DFT results

formula, symmetry, system, theory, remark, result, lab value
ordered Ga0.6Al0.4P0.8Sb0.2, Imm2, +3% biaxial strain in the (001) plane, HSE06 hybrid DFT, -, lattice constant a 4.079 Å; lattice constant b 4.082 Å; lattice constant c 27.24 Å; density 3.725 g/cm³; mean distance to the nearest neighbour 2.434 Å; shortest distance from Ga to its first shell of neighbours 2.418 Å, -
GaNiTa, P-62m, +1% biaxial strain in the (0001) plane, r2SCAN meta-GGA, -, lattice constant a 6.356 Å; lattice constant c 3.644 Å; density 12.09 g/cm³; mean distance to the nearest neighbour 2.479 Å; shortest distance from Ga to its first shell of neighbours 2.406 Å; longest distance from Ga to its first shell of neighbours 2.440 Å, -
Al2InGaSe2S2, Cm, Cm order with 0% unlike pairs, HSE06+D3, -, lattice constant a 10.29 Å; lattice constant b 3.749 Å; lattice constant c 11.21 Å; density 3.694 g/cm³; mean distance to the nearest neighbour 2.362 Å, -
InPtTi6, Pm-3, at 3 GPa, r2SCAN meta-GGA, -, lattice constant a 5.086 Å; density 7.538 g/cm³; mean distance to the nearest neighbour 2.541 Å; shortest distance from In to its first shell of neighbours 2.866 Å; longest distance from In to its first shell of neighbours 2.866 Å; change in volume -2.053 %, -
NiBiO3, R-3c, -, r2SCAN meta-GGA, -, lattice constant a 5.445 Å; lattice constant c 12.83 Å; density 9.550 g/cm³; mean distance to the nearest neighbour 2.019 Å; shortest distance from Bi to another atom 2.347 Å, -
NbOI3, C2, -, r²SCAN+D3(BJ), -, lattice constant a 14.67 Å; lattice constant b 3.936 Å; lattice constant c 12.65 Å; density 5.145 g/cm³; mean distance to the nearest neighbour 2.369 Å; β of the conventional cell 120.1 °, "a = 14.624, b = 3.991, c = 12.602 Å (X-ray diffraction, on the paper's own axes)"
B2NP, Pmn2_1, -, r2SCAN meta-GGA, -, lattice constant a 2.881 Å; lattice constant b 5.064 Å; lattice constant c 4.744 Å; density 3.196 g/cm³; mean distance to the nearest neighbour 1.682 Å, -
Si2H7NS, Cc, -0.75% biaxial strain in the (001) plane, r²SCAN+rVV10, -, lattice constant a 6.120 Å; lattice constant b 10.43 Å; mean distance to the nearest neighbour 1.376 Å; shortest distance from N to its first shell of neighbours 1.028 Å; longest distance from N to its first shell of neighbours 1.048 Å, -
AlZnY, P6_3/mmc, -, r2SCAN meta-GGA, -, lattice constant a 4.426 Å; lattice constant c 7.313 Å; density 4.853 g/cm³; mean distance to the nearest neighbour 2.751 Å, -
Hf2NbCr3N6, P3m1, -, r2SCAN meta-GGA, -, lattice constant a 3.093 Å; lattice constant c 14.75 Å; density 9.376 g/cm³; mean distance to the nearest neighbour 2.148 Å, -
Y4C3, I-43d, at 1.5 GPa, r2SCAN meta-GGA, -, lattice constant a 7.832 Å; density 5.416 g/cm³; mean distance to the nearest neighbour 2.429 Å, -
TlPbGeO3F, P-6m2, at 5 GPa, HSE06 hybrid DFT, -, lattice constant a 5.685 Å; lattice constant c 4.615 Å; density 7.087 g/cm³; mean distance to the nearest neighbour 2.017 Å; shortest distance from Pb to its first shell of neighbours 2.307 Å; longest distance from Pb to its first shell of neighbours 2.307 Å, -
Be2Cd3Se4Te, R3m, +3% uniaxial strain along [0001], HSE06 hybrid DFT, -, lattice constant a 4.060 Å; lattice constant c 53.47 Å; density 5.212 g/cm³; mean distance to the nearest neighbour 2.494 Å; shortest distance from Be to its first shell of neighbours 2.237 Å; longest distance from Be to its first shell of neighbours 2.444 Å, -
SrLa2Pd9, R-3m, -, r2SCAN meta-GGA, -, lattice constant a 5.449 Å; lattice constant c 27.08 Å; density 9.468 g/cm³; mean distance to the nearest neighbour 2.814 Å; shortest distance from Sr to its first shell of neighbours 3.146 Å; longest distance from Sr to its first shell of neighbours 3.710 Å, -
KCoF3, P4/mmm, -, r2SCAN meta-GGA, -, lattice constant a 4.019 Å; lattice constant c 4.061 Å; density 3.924 g/cm³; mean distance to the nearest neighbour 2.180 Å; shortest distance from K to its first shell of neighbours 2.842 Å; longest distance from K to its first shell of neighbours 2.857 Å, "KCoF3 (perovskite, Pm-3m): density = 3.82 g/cm³"
In3Al4As4Bi3, R3m, at 2 GPa, r2SCAN meta-GGA, -, lattice constant a 4.289 Å; lattice constant c 74.05 Å; density 5.824 g/cm³; mean distance to the nearest neighbour 2.570 Å; shortest distance from In to its first shell of neighbours 2.621 Å; longest distance from In to its first shell of neighbours 2.881 Å, -
CS2, P4_2/mnm, at 2 GPa, HSE06+D3, -, lattice constant a 4.947 Å; lattice constant c 5.740 Å; density 1.800 g/cm³; mean distance to the nearest neighbour 1.538 Å; mean distance from the S site to its first shell of neighbours 1.538 Å, CS2 (Cmce) at ambient pressure: density = 1.554 g/cm³
Rb2PdPtO4, Amm2, +1.2% biaxial strain in the (100) plane, r2SCAN meta-GGA, -, lattice constant a 5.974 Å; lattice constant b 4.829 Å; lattice constant c 12.19 Å; density 5.066 g/cm³; mean distance to the nearest neighbour 2.190 Å; shortest distance from O to its first shell of neighbours 1.964 Å, -
bcc Fe, -, -, DFT (PBEsol), -, lattice constant a 2.785 Å; density 8.590 g/cm³; mean distance to the nearest neighbour 2.412 Å, "a = 2.866 Å (bcc, bulk), density = 7.8 g/cm³ (bcc)"
Nb3TiS8, P-3m1, -2% biaxial strain in the (0001) plane, r²SCAN+D3(BJ), -, lattice constant a 6.609 Å; lattice constant c 5.896 Å; density 4.341 g/cm³; mean distance to the nearest neighbour 2.430 Å; shortest distance from Ti to its first shell of neighbours 2.414 Å; longest distance from Ti to its first shell of neighbours 2.414 Å, -
C23H25NO4, P-1, at 2 GPa, r²SCAN+D3(BJ), doubtful: two programs disagree under rVV10, lattice constant a 9.054 Å; lattice constant b 9.896 Å, -
ZrHf2S3Se3, Cm, -, r²SCAN+D3(BJ), -, lattice constant a 13.67 Å; lattice constant b 3.693 Å; lattice constant c 8.868 Å; density 6.027 g/cm³; mean distance to the nearest neighbour 2.575 Å; β of the conventional cell 105.9 °, -
NiMnZr8, C2/m, -0.75% uniaxial strain along [010], r2SCAN meta-GGA, -, lattice constant a 11.37 Å; lattice constant b 3.242 Å; lattice constant c 11.05 Å; density 6.877 g/cm³; mean distance to the nearest neighbour 2.753 Å; shortest distance from Mn to its first shell of neighbours 2.675 Å, -
NbSe2Cl2, -, freestanding sheet, HSE06 hybrid DFT, -, lattice constant a 6.374 Å; lattice constant b 11.39 Å; mean distance to the nearest neighbour 2.463 Å; height between the outermost atoms 4.330 Å; shortest distance from Nb to its first shell of neighbours 2.594 Å; longest distance from Nb to its first shell of neighbours 2.933 Å, -
orthorhombic BaSi2, Pnma, -0.75% biaxial strain in the (010) plane, r2SCAN meta-GGA, -, lattice constant a 8.974 Å; lattice constant b 6.783 Å; lattice constant c 11.51 Å; density 3.670 g/cm³; mean distance to the nearest neighbour 2.725 Å; shortest distance from Si to its first shell of neighbours 2.381 Å, "BaSi2 (Pnma): a = 8.92, b = 6.75, c = 11.57 Å (diffraction, on the paper's own axes); unstrained BaSi2 (orthorhombic BaSi2 type, Pnma): density = 3.54 g/cm³"
InAl3P4, Amm2, -1% biaxial strain in the (100) plane, DFT (PBEsol), -, lattice constant a 3.967 Å; lattice constant b 7.801 Å; lattice constant c 11.02 Å; density 3.113 g/cm³; mean distance to the nearest neighbour 2.372 Å; shortest distance from P to its first shell of neighbours 2.334 Å, -
TaW5, P4/mmm, +1% biaxial strain in the (001) plane, r2SCAN meta-GGA, -, lattice constant a 3.219 Å; lattice constant c 9.524 Å; density 18.52 g/cm³; mean distance to the nearest neighbour 2.765 Å; shortest distance from Ta to its first shell of neighbours 2.801 Å; longest distance from Ta to its first shell of neighbours 2.801 Å, -
C16H24Cl2N2O4, P-1, -2% biaxial strain in the (001) plane, HSE06+D3, -, lattice constant a 5.100 Å; lattice constant b 8.557 Å; lattice constant c 10.45 Å; density 1.536 g/cm³; mean distance to the nearest neighbour 1.149 Å; shortest distance from O to its first shell of neighbours 1.237 Å, "C16H24Cl2N2O4 (P-1): a = 5.124, b = 8.706, c = 10.451 Å (on the paper's own axes)"
Ca3Y, Cmmm, at 2 GPa, r2SCAN meta-GGA, -, lattice constant a 4.049 Å; lattice constant b 5.920 Å; lattice constant c 12.20 Å; density 2.375 g/cm³; mean distance to the nearest neighbour 3.576 Å; shortest distance from Ca to its first shell of neighbours 3.572 Å, -
GeCl3F3Si, C2/m, at 3 GPa, HSE06+D3, -, lattice constant a 12.51 Å; lattice constant b 9.103 Å; lattice constant c 5.651 Å; density 2.731 g/cm³; mean distance to the nearest neighbour 1.853 Å; shortest distance from Si to its first shell of neighbours 1.992 Å, -
AlFe2Ti, P4/mmm, -, DFT (PBEsol), -, lattice constant a 2.893 Å; lattice constant c 5.719 Å; density 6.470 g/cm³; mean distance to the nearest neighbour 2.495 Å; shortest distance from Fe to its first shell of neighbours 2.494 Å; longest distance from Fe to its first shell of neighbours 2.498 Å, -
ordered Sn0.5Ge0.5S0.5Se0.5, Pmmn, -, DFT (PBEsol), -, lattice constant a 3.972 Å; lattice constant b 5.649 Å; lattice constant c 7.976 Å; density 5.612 g/cm³; mean distance to the nearest neighbour 2.752 Å, -